DFT results

TASK predicts that Al$_{4}$BAs$_{5}$ in R3m has an effective mass of electrons of 0.13 mₑ. HSE06 gives Ca4Ga6O13 in I-43m a volume of 15.9 A^3/atom. HSE06 predicts that Ca2ZrSnN4 in P2/m (at 6 GPa) has a cell length a of 5.661 Å, a unit-cell parameter b of 3.252 Å, a unit cell dimension c of 5.855 Å, a calculated density of 5.662 g/cm³, an average distance from each atom to its closest neighbor of 2.268 Å and a smallest first-neighbour distance of calcium of 2.418 Å. PBEsol predicts that In$_{2}$AlBSb$_{4}$ in Amm2 has a volume of 28.6 A^3/atom. GAM gives WPtNi in P4/nmm an electronic DOS in a window of about ±0.2 eV centered on the Fermi energy of 1.266 states/eV per atom, a degree of spin polarisation around E$_{F}$ of -56.15 % and a maximum site-projected spin moment of 0.780 μ_B. As measured, unstrained Ni3Sn (Pm-3m) has a volume of 13.03 Å³/atom (diffraction). r2SCAN gives L12 Ni3Sn in Pm-3m (+0.8% uniaxial strain along [001]) a volume of 12.6 A^3/atom. PBEsol predicts that Ca$_{2}$Zn$_{3}$Se$_{4}$Te in R3m has a ΔH$_{f}$ of -0.91 eV per atom. PBEsol gives YCuSeTe in R-3m (remark: without LO-TO splitting) a highest Γ-point phonon frequency of 203 cm^-1. MACE-MPA-0 (machine-learned potential) predicts that La2PdAgGe2 in P-6m2 has a ΔH$_{f}$ of -0.79 eV per atom. TASK predicts that Sr6S5Se in C2/m has a computed band-gap energy of 3.92 eV. PBEsol predicts that NiAg$_{2}$In in I4/mmm (on the lattice of AuAg2In) (remark: without LO-TO splitting) has a highest Γ-point phonon frequency of 138 cm^-1. MS1 predicts that TiCoAl in I4mm (-1.5% uniaxial strain along [001], other dimensions held) has an electronic DOS in a window of about ±0.2 eV centered on the Fermi energy of 0.941 states/eV per atom, an average band velocity magnitude at E$_{F}$ of 2.109 10⁵ m/s, an E(ε) − E(0) of 1.911 meV/atom and a stress along the uniaxial loading direction (positive for tension) of -2.858 GPa.